Q: What does GGA-PBEsol give for AgTlSe2 (space group #166)?
A: The C13 is 54.88 GPa, the C33 is 86.82 GPa, the C44 is 28.08 GPa, the Poisson's ratio (Voigt–Reuss–Hill average) is 0.353, the speed of sound (longitudinal, polycrystalline) is 3.325 km/s and the vt (polycrystal) is 1.584 km/s.

Task: estimate the r²SCAN result for Sn4PN7 (space group #146).
Answer: volume per atom 12 Å3/atom

Q: What does HSE06+D3(BJ) give for TiTe3 (space group Cmcm)?
A: The calculated band gap is 0.0 eV.

Q: What does rVV10 give for In3Ga5Se5S3 (space group #156) (at 2 GPa)?
A: The softest optical mode frequency at q = 0 (negative if unstable) is 17.42 1/cm.

Task: estimate the GGA-PBEsol result for AuNiO2 (space group R-3m).
Answer: softest optical mode frequency at q = 0 (negative if unstable) 118.8 1/cm

Task: estimate the rigid-ion Morse (force field) result for Zn2SiO4 (space group I-42m).
Answer: softest optical mode frequency at q = 0 (negative if unstable) 190.8 1/cm

Q: What does HISS give for MgNb2Ni3 (space group #123) (on the lattice of MgNb2Ir3)?
A: The calculated band gap is 0.0 eV.

Q: What does MACE-MPA-0+D3(BJ) (machine-learned potential) give for Na2AcLuS4 (space group #10)?
A: The volume per atom is 23 Å3/atom.

Task: estimate the GGA-PBEsol result for Mg3Al2O6 (space group R3m) (on the lattice of Mg3Ga2O6).
Answer: low-frequency dielectric constant 14

Task: estimate the r2SCAN+rVV10 result for 2H-WS2 (space group #194) (+2.25% uniaxial strain along [11-20]).
Answer: volume per atom 18 Å3/atom
Experiment gives unstrained WS2 (P63/mmc) a volume of 17.68 Å³/atom (diffraction).

Q: What does GGA-PBEsol give for AgRbK2OI2 (space group #107)?
A: The formation energy from the elements is -1.1 eV atom⁻¹.

Q: What does MVS give for NaLiAg2HfS4 (space group #111) (+2% biaxial strain in the (001) plane)?
A: The calculated minimum direct band gap is 3.324 eV.

Task: estimate the PET-MAD-S 1.6 (machine-learned potential) result for InB3N4 (space group #6).
Answer: volume per atom 9 Å3/atom

Task: estimate the r2SCAN+rVV10 result for Pb2ZnSSe2 (space group P-3m1).
Answer: formation energy from the elements -0.6 eV atom⁻¹

Task: estimate the r²SCAN result for RuNi8 (space group #139).
Answer: net magnetic moment μ 0.9 μB per atom

Q: What does HSE give for stannite Cu2CdSnSe4 (-3.6% biaxial strain in the (100) plane)?
A: The calculated band gap is 0.7 eV.
When unstrained Cu2CdSnSe4 (I-42m) is measured, the band gap is 0.96 eV.

Q: What does GGA-PBEsol give for beta-Ga2O3?
A: The volume per atom is 11 Å3/atom.
When it is measured, the volume is 10.44 Å³/atom (273 K, diffraction).

Task: estimate the GGA-PBEsol result for MgBe2Se3 (space group #9).
Answer: hole eff. mass (directional harmonic avg.) 0.454 m0, GH 32.56 GPa, isotropic Young's modulus in the Voigt–Reuss–Hill (VRH) scheme 83.96 GPa, Poisson's ratio (Voigt–Reuss–Hill average) 0.289 and speed of sound (longitudinal, polycrystalline) 5.283 km/s

Q: What does BEEF-vdW give for La3Te2S (space group #12)?
A: The volume per atom is 32 Å3/atom.

Q: What does HSE give for Ti4Fe (space group #87) (at 3 GPa)?
A: The density of states within about 0.2 eV of the Fermi energy is 0.839 states/eV per atom.

Task: estimate the DFT-LDA result for Rh5Pt (space group #123).
Answer: density of states within about 0.2 eV of the Fermi energy 1.422 states/eV per atom

Task: estimate the MACE-MPA-0 (machine-learned potential) result for Ag2SnSe3 (space group #44).
Answer: formation energy from the elements -0.3 eV atom⁻¹

Q: What does HSE12s give for AgPdP (space group #216)?
A: The bulk modulus is 120 GPa.

Q: What does r²SCAN give for CsK2BiF6 (space group #146) (at 3 GPa) (remark: without LO-TO splitting)?
A: The ω_max(Γ) is 442 1/cm.

Task: estimate the HSE result for AuF3 (space group #166).
Answer: volume per atom 18 Å3/atom

Q: What does r²SCAN give for TiMoNi (space group #69)?
A: The bulk resistivity at room temperature is 51 μΩ cm.

Task: estimate the rSCAN result for LiInS2 (space group #156) (remark: doubtful: it includes the strain energy of another functional's geometry).
Answer: formation energy from the elements -1.1 eV atom⁻¹

Q: What does r²SCAN give for Cd2Ge2P3Sb (space group #5)?
A: The hole eff. mass (directional harmonic avg.) is 0.129 m0.

Q: What does WC give for Mg2SnGeO6 (space group #12)?
A: The calculated band gap is 2.4 eV.

Q: What does r²SCAN give for LaLuO3 (space group #194) (on the lattice of LaScO3)?
A: The calculated minimum direct band gap is 3.728 eV.
In the lab, LaLuO3 (Pnma) shows an optical gap of 5.6 eV (at an unstated temperature, on a single crystal).

Task: estimate the N12 result for Mg2Si (space group #225) (-2% biaxial strain in the (111) plane).
Answer: softest optical mode frequency at q = 0 (negative if unstable) 287.5 1/cm

Q: What does GGA-PBEsol give for CoNiGe2Si2 (space group R-3m)?
A: The softest optical mode frequency at q = 0 (negative if unstable) is 90.07 1/cm, the basal-plane resistivity due to electron-phonon scattering at 300 K is 9.009 μΩ cm, the phonon-induced electrical resistivity in the c direction at 300 K is 10.80 μΩ cm, the e-ph coupling constant is 0.241 and the electronic mean free path at T = 300 K is 17.22 nm.